Compound	Space group	System	Theory	Result	measured
RbVF$_{3}$	Pm-3m, No. 221	-	DFT (r2SCAN)	mean atomic volume 15 A^3/atom	volume 14.63 Å³/atom (diffraction)
AgIr$_{2}$Sn$_{2}$	P-3m1, No. 164	-	SOGGA11	mean atomic volume 19 A^3/atom	-
LaCoSb2	P4/nmm	-	PBEsol+DMFT	largest long-lived d-shell local moment in the paramagnetic state 0.685 Bohr magnetons; maximum instantaneous local moment of a d shell 1.509 Bohr magnetons; quasiparticle mass renormalisation 2.172	-
CaGeO$_{3}$ perovskite	Pnma, No. 62	-2.25% (100) biaxial strain, out-of-plane dimension fixed	DFT (r2SCAN)	softest optical mode frequency at q = 0 (negative if unstable) 158.8 cm⁻¹; average ε$_{∞}$ 3.951; mean long-wavelength refractive index 1.988	-
GaAlN$_{2}$	Pmn2$_{1}$, No. 31	-4.5% (001) biaxial strain, out-of-plane dimension fixed	DFT (r2SCAN)	elastic strain energy 80.45 meV atom⁻¹; mean biaxial stress (tension positive) -28.42 GPa	-
CdY$_{2}$PbO$_{6}$	R3, No. 146	-	hybrid DFT (HSE06)	E$_{form}$ -2.3 eV per atom	-
LaPt$_{2}$Ge$_{2}$	I4/mmm, No. 139	at the lattice parameters of LaFe$_{2}$Ge$_{2}$	DFT (r2SCAN)	average nearest-neighbor distance 2.558 Å; avg. NN distance at the Pt site (4 neighbors) 2.461 Å	-
Sc$_{2}$Se$_{3}$	Pnma, No. 62	+1.5% equibiaxial strain in (001)	vdW-DF3-opt1	mean atomic volume 21 A^3/atom	-